Simulation summary

Within SevenNet-0 (machine-learned potential), Zn3CoN in P4/mmm is found to have an enthalpy of formation of 0.17 eV/atom.
Within r²SCAN, NaLi<sub>2</sub>BiBr<sub>6</sub> in R-3, no. 148 (+2.25% biaxial strain parallel to (0001)) is found to have a calculated band-gap energy of 3.75 eV.
LaAgInGa2 in Imm2 was studied in PET-OMAD-S (machine-learned potential), where its incompressibility equals 71 GPa.
Within GGA-PBEsol, MgCu<sub>2</sub>SiS<sub>3</sub>Se in Cm, no. 8 is found to have a frequency of the lowest Γ-point optical mode (negative values denote imaginary frequencies) of 68.89 cm^-1, a mean high-frequency relative permittivity of 7.321 and an orientationally averaged refractive index in the long-wavelength limit of 2.706.
hexagonal cadmium(II) selenide (uniaxially strained by -1.5% along [11-20]) was studied in bond-order (force field), where its strain energy equals 1.216 meV/atom and its uniaxial stress (tension positive) equals -0.966 GPa.
Within r2SCAN+D3(BJ), rhombohedral Bi2Te3 in R-3m (at 6 GPa) is found to have an atomic volume of 30.8 Å^3/atom. In experiments on Bi2Te3 (R-3m) at ambient pressure, the volume is 33.95 Å³/atom (diffraction).
NaP<sub>3</sub> in I4/mcm, no. 140 was studied in r2SCAN+D3(BJ)-ATM (remark: without LO-TO splitting), where its highest phonon wavenumber at q = 0 (without LO–TO splitting) equals 798 cm^-1.
NiPt<sub>5</sub>Fe<sub>2</sub> in I4/mmm, no. 139 (-2.4% biaxial strain parallel to (001)) was studied in r²SCAN, where its atomic volume equals 13.9 Å^3/atom.